crystal; symmetry; case; method; computed smallest direct gap [eV]; measured
Al3Ga2As3Sb2; No. 8; -; HSE06@PBE; 1.000; -
ZnSnSe2; No. 160; freestanding sheet, 2 layers thick; PBE+D3(BJ); 0.891; -
ordered Mg0.5Cd0.5Se (110); No. 122; film thickness 12.7 Å; PBE0@PBE; 3.474; -
wurtzite MgO; P63mc; (11-20) surface, 5.0 Å film; HSE06+D3(BJ); 4.229; bulk MgO (magnesia, Fm-3m): band gap 7.8 eV
B1 quicklime; -; -; PBE0@PBE; 6.801; smallest direct gap 6.88 eV (NaCl type, single crystal, 2 K, direct gap at X point)
AlInO3 (11-20); No. 160; film thickness 8.1 Å; HSE06@PBE; 3.176; -
ordered Ga0.6Al0.4P (11-20); No. 160; film thickness 5.8 Å; optB88-vdW; 0.635; -
MoSeTe; R3m; -; LDA; 1.394; -
vacancy-ordered double perovskite cesium hexaiodostannate (111); -; film thickness 20.9 Å; PBEsol; 0.353; -
monoclinic KO3Cl (010); -; film thickness 5.6 Å; PBE0@PBE; 7.757; bulk KO3Cl (P21/m): band gap 8.0 eV (reflection and photoemission yield spectra)
monoclinic indium monoselenide; No. 12; freestanding sheet, 2 layers thick; PBE+D3(BJ); 1.639; bulk InSe (rhombohedral, R3m): smallest direct gap 1.35 eV
CaGa2As2; R-3m; (11-20) surface, 4.0 Å film; PBEsol; 1.166; -
C; Fd-3m; -; HSE06@PBE; 6.934; smallest direct gap 7.3 eV (diamond, Γ25'v to Γ15c)
ordered GaP0.5As0.5 (11-20); No. 156; film thickness 3.9 Å; HSE06@PBE; 2.579; GaP0.5As0.5 (alloy, F-43m): smallest direct gap 2.04 eV (polycrystal, 1e+17 carriers per cm³, 300 K, electroreflectance)
rutile GeO2; P42/mnm; -; HSE06@PBE; 3.702; band gap 4.68 eV (rutile)
AlBN2; No. 160; -; HSE06@PBE; 5.446; -